Simulation summary

We ran HSE06 on Hf2MoS8Ta (#156) (remark: doubtful: it includes the strain energy of another functional's geometry) and found that its formation energy is -1.23 eV/atom. We ran SCAN+rVV10 on As3BIn4P2 (#160) (remark: doubtful: it includes the strain energy of another functional's geometry) and found that its formation energy is -0.07 eV/atom. We ran HSE06 on AgCaCl6 (#166) (remark: doubtful: it includes the strain energy of another functional's geometry) and found that its formation energy is -0.86 eV/atom. When Ag2SiTe4Zn (#82) is calculated with PET-OMat-S+D3(BJ) (machine-learned potential), the formation energy is -0.11 eV/atom. We ran r2SCAN on ordered Hf0.25Zr0.5Ti0.25N (#5) and found that its formation energy is -1.90 eV/atom. We ran MACE-MPA-0 (machine-learned potential) on AlPt3 (#140) and found that its formation energy is -0.70 eV/atom. As measured, AlPt3 (P4/mbm) has a formation enthalpy of -280 kJ/mol (quoted from the de Boer 1988 and Pretorius 1991 compilations). When KNaPRb (#186) is calculated with LDA, the formation energy is -0.32 eV/atom. We ran SevenNet-0 (machine-learned potential) on BaLu2PdO5 (P4/mbm) and found that its formation energy is -2.75 eV/atom. When Bi2CaO8Sn (#65) is calculated with SCAN (remark: doubtful: it includes the strain energy of another functional's geometry), the formation energy is -1.52 eV/atom. When Au2Cu2SnBi (Cmmm) is calculated with r2SCAN, the formation energy is -0.01 eV/atom. When GeSn2Te6 (#148) is calculated with LDA (remark: doubtful: it includes the strain energy of another functional's geometry), the formation energy is -0.08 eV/atom. We ran PET-OMAD-S (machine-learned potential) on Al2MoC2 (P-6m2) and found that its formation energy is 0.18 eV/atom. When AgAu4Ba2Sb3 (#115) is calculated with HSE06 (remark: doubtful: it includes the strain energy of another functional's geometry), the formation energy is -0.64 eV/atom. When Lu2O5Sr2 (#123) is calculated with HSE06, the formation energy is -3.10 eV/atom. When Au4In4Ni3PdPt4 (#107) is calculated with r2SCAN, the formation energy is -0.18 eV/atom. We ran r2SCAN+rVV10 on Cu5Nb3Ti2 (#123) and found that its formation energy is 0.03 eV/atom. We ran N12 on BaAl2PbO6 (R-3) and found that its formation energy is -2.28 eV/atom. We ran r2SCAN on Ge5SSe4SnTe (#8) (remark: doubtful: it includes the strain energy of another functional's geometry) and found that its formation energy is -0.15 eV/atom. When As2BiY3 (#164) (P3m1 order with 33% unlike pairs) is calculated with HSE06 (remark: doubtful: it includes the strain energy of another functional's geometry), the formation energy is -1.57 eV/atom. We ran PBEsol+D3(BJ) on AgIn (#99) (started as Cmm2) (remark: doubtful: it includes the strain energy of another functional's geometry) and found that its formation energy is 0.04 eV/atom. When C2GePb (#156) is calculated with PBEsol, the formation energy is 1.03 eV/atom. When Al5RhTi4 (#123) is calculated with PBEsol, the formation energy is -0.53 eV/atom. When Pd2RuSi4 (#166) is calculated with MACE-MPA-0 (machine-learned potential), the formation energy is -0.30 eV/atom. When TaRh6Au2 (Immm) is calculated with r2SCAN, the formation energy is -0.18 eV/atom. We ran PBEsol on B2CaF2O3 (#157) and found that its formation energy is -2.99 eV/atom. We ran PBEsol on AsO4Ta (#115) and found that its formation energy is -1.95 eV/atom. When GaMg2O6Pd (#146) is calculated with optB86b-vdW (remark: doubtful: it includes the strain energy of another functional's geometry), the formation energy is -1.81 eV/atom. When Ag2AsInS4 (#39) is calculated with mBEEF (remark: doubtful: it includes the strain energy of another functional's geometry), the formation energy is -0.27 eV/atom. We ran HSE06 on Ag2Nb3 (#194) and found that its formation energy is 0.87 eV/atom. We ran r2SCAN on PtIrGeSi (Pm) and found that its formation energy is -0.62 eV/atom. We ran PBEsol on BiInTeSe (R3m) and found that its formation energy is -0.30 eV/atom. When Al2NiRh (#225) is calculated with rSCAN, the formation energy is -0.86 eV/atom.